DFT results

Formula	Symmetry	Case	Method	Remark	Result	lab value
tetragonal HfNb2CN2	I4mm	-	GGA-PBEsol	-	calculated band gap 0.00 eV	-
cubic RhCu7	Fm-3m	-	r²SCAN	-	cell volume per atom 11.8 A^3/atom	-
hexagonal SrCaNCl	P-6m2	-	GGA-PBEsol	-	conduction-band effective mass 0.70 m_e	-
monoclinic Ba4SrAu2S7O	Cm	ε_biax = +3% in the (100) plane, all other strains zero	PET-MAD-S 1.6 (machine-learned potential)	without LO-TO splitting	top zone-centre optical mode 486 cm-1	-
trigonal ZrTaSe2Te2	P3m1	fixed ZrPtSe2Te2 cell	LAK	-	DOS within ~0.2 eV of EF 0.523 states/eV per atom	-
cubic RuPdP	F-43m	-	r²SCAN	-	cell volume per atom 14.3 A^3/atom	-
wolframite-type ScTaO4	P2/c	-	HSE	-	calculated band gap 5.79 eV	-
rhombohedral InCuSe2	R-3m	fixed YCuSe2 cell	GGA-PBEsol	without LO-TO splitting	top zone-centre optical mode 290 cm-1	unstrained InCuSe2 (I-42d): highest zone-centre phonon 212 cm⁻¹ (unpolarised far-infrared reflectivity)
rhombohedral B4PAs2Sb	R3m	-	DFT-LDA	doubtful: it includes the strain energy of another functional's geometry	E_form 0.05 eV per atom	-
D03 Fe3Ga	-	-	HSE	-	DOS within ~0.2 eV of EF 0.341 states/eV per atom; spin polarisation near the Fermi level -36.19 %; largest single-site spin moment (m_max) 3.215 Bohr magnetons	ordered moment 1.7 μB (for Fe)
antiperovskite Ni3InN	-	-	rMS-RPBEl	-	E_form -0.02 eV per atom	-
trigonal Hf2Zr2S3Se5	P3m1	ε_biax = +3% in the (0001) plane, all other strains zero	rVV10	-	lowest zone-centre optic mode frequency (negative when imaginary) 13.36 cm-1	-
orthorhombic Sr4ZnCd	Cmmm	-	GGA-PBEsol	-	calculated band gap 0.00 eV	-
tetragonal TaCu2Al3	P4mm	-	MACE-MPA-0 (machine-learned potential)	doubtful: the cell is unstable against strain in DFT	elastic constant C11 180.2 GPa; elastic constant C12 83.69 GPa; elastic constant C13 93.98 GPa; elastic constant C33 162.1 GPa; elastic constant C44 -13.85 GPa	-
CrSe2	Cmcm	-	HSE	doubtful: a missing or small moment may come from starting with too little spin, or none	calculated band gap 0.88 eV	CrSe2 (1H (trigonal prismatic) monolayer, P63/mmc): band gap 0.75 eV (monolayer, film, nanostructure, scanning tunneling spectroscopy)
hexagonal SrLiSb	P-6m2	-	MVS	-	direction-averaged hole mass mh (harmonic mean) 0.433 m_e	-
trigonal BaLaZn3In	P3m1	-	HSE	-	cell volume per atom 27.9 A^3/atom	-
Mg2Zn2SnWO8	C2/m	-	DFT-LDA	-	DOS within ~0.4 eV of EF 0.296 states/eV per atom	-
orthorhombic ScCoAgZn	Imm2	-	r²SCAN	-	net magnetic moment μ 0.28 μ_B/atom	-
tetragonal ZrTi2Pd	P4/mmm	-	PET-OMAD-S (machine-learned potential)	-	elastic constant C44 65.97 GPa; Poisson's ratio νH in the Hill approximation 0.325; polycrystalline longitudinal sound velocity 4.933 km s⁻¹; polycrystalline transverse sound velocity 2.512 km s⁻¹; Debye temperature (elastic) 325.3 K	-
TiAu2Zn	P4/mmm	on the lattice of ScAu2Zn	r²SCAN	-	DOS within ~0.2 eV of EF 0.572 states/eV per atom; average Fermi velocity 5.211 10⁵ m/s; spin polarisation near the Fermi level 24.16 %; largest single-site spin moment (m_max) 0.918 Bohr magnetons; free-carrier plasma energy averaged over all directions 5.335 eV; ħω_p,ab 5.358 eV	-
HfZr3Pt2	P4mm	-	r2SCAN+rVV10	-	E_form -0.79 eV per atom	-
rhombohedral Ca3Sc4O9	R-3	-	GGA-PBEsol	-	Debye temperature (elastic) 606.8 K	-
HfSc3Ta4Ga4	I4mm	-3% uniaxial strain along [100]	HSE	-	calculated band gap 0.00 eV	-
orthorhombic Y2ZrScP2	Immm	-	MACE-MPA-0 (machine-learned potential)	-	cell volume per atom 20.7 A^3/atom	-
monoclinic BiInSe3	P21/m	-	HSE	-	E_form -0.49 eV per atom	-
monoclinic InAlGaP3	Cc	-	GGA-PBEsol	-	static εr 12.4	-
Ti2PdAgAl2	P-6m2	-	r²SCAN	-	out-of-plane (c-axis) ρλ product 4.684 10⁻¹⁶ Ω m²	-
ScMoN3	Cmcm	on the lattice of YMoN3	GGA-PBEsol	without LO-TO splitting	top zone-centre optical mode 859 cm-1	-
tetragonal ScTiInAl	I4/mmm	-	GGA-PBEsol	-	lowest zone-centre optic mode frequency (negative when imaginary) 110.8 cm-1	-
V2CuS4	Imm2	at 5 GPa	PBEsol+DMFT	-	largest long-lived d-shell local moment in the paramagnetic state 0.415 Bohr magnetons; maximum equal-time d-shell moment 1.828 Bohr magnetons; effective mass enhancement 1.449	-
rhombohedral BaTiO3	R3m	at 15 GPa	SCAN0	-	calculated band gap 4.48 eV	BaTiO3 (tetragonal, P4mm) at ambient pressure: band gap 3.2 eV